{"formula": "GeSi6C", "sg": "#25", "case": "neutral vacant C site (VC), 32-site supercell, all Δμ = 0 relative to the elemental phases", "xc": "SevenNet-0 (machine-learned potential)", "formation energy [eV]": -0.02}
{"formula": "YTaN2O", "sg": "Pmc21", "xc": "DD-RSH-CAM", "calculated widest gap near the Fermi level [eV]": 4.000, "calculated gap between filled and empty levels [eV]": 4.000, "lab value": "YTaN2O (alloy, Pnma): band gap = 2.1 eV (diffuse reflectance)"}
{"formula": "WO3", "sg": "#129", "case": "Er atom occupying a W lattice site (ErW), x_Er = 25%", "xc": "DFT (r2SCAN)", "net spin moment of the cell [μB]": 6, "largest spin moment on one atom [μB]": 3.291}
{"formula": "LaTa2Fe3", "sg": "P4/mmm", "case": "(110) surface, 4.3 Å film", "xc": "DFT (r2SCAN)", "remark": "doubtful: the cells may be in different spin or electronic states, so their differences needn't come from the stated change", "mean distance to the nearest neighbour [Å]": 2.523, "shortest distance between two atoms [Å]": 2.368}
{"formula": "Zr3AgZn2", "sg": "#123", "case": "neutral vacant Zr site (VZr) (8-fold site), 24-site supercell, all Δμ = 0 relative to the elemental phases", "xc": "SevenNet-0 (machine-learned potential)", "remark": "doubtful: it relaxed to a cell whose proportions differ from the given one's by over 8%", "formation energy [eV]": 1.51}
{"formula": "InGa3N4", "sg": "Pmm2", "case": "O substituting for N (next to 2 Ga and 2 In), 1 in 16", "xc": "hybrid DFT (HSE06)", "remark": "doubtful: it includes the strain energy of another functional's geometry", "substitution energy [eV]": -1.29}
{"formula": "RbMnCl2Br", "sg": "#140", "xc": "DFT-LDA", "calculated widest gap near the Fermi level [eV]": 2.506, "calculated gap between filled and empty levels [eV]": 2.506}
{"formula": "Cd2ZrScBi2", "sg": "#115", "xc": "DFT (PBEsol)", "volume [Å³ per atom]": 24.6}
{"formula": "(0 1 0) Ba2HfOS3 surface", "sg": "#71", "case": "12.4 Å thin film", "xc": "DFT (r2SCAN)", "electron affinity [eV]": 2.64}
{"formula": "(1 0 0) RhCuSe4 surface", "sg": "#10", "case": "9.6 Å thin film", "xc": "DFT (PBEsol)", "surface energy [J/m²]": 0.44}
{"formula": "SrGa5", "sg": "#191", "xc": "DFT (PBEsol)", "density of states within about 0.2 eV of the Fermi level [states/eV per atom]": 0.425}
{"formula": "(1 1 0) WFePt2 surface", "sg": "#123", "case": "5.8 Å thin film", "xc": "HSEsol", "calculated band gap [eV]": 0.00}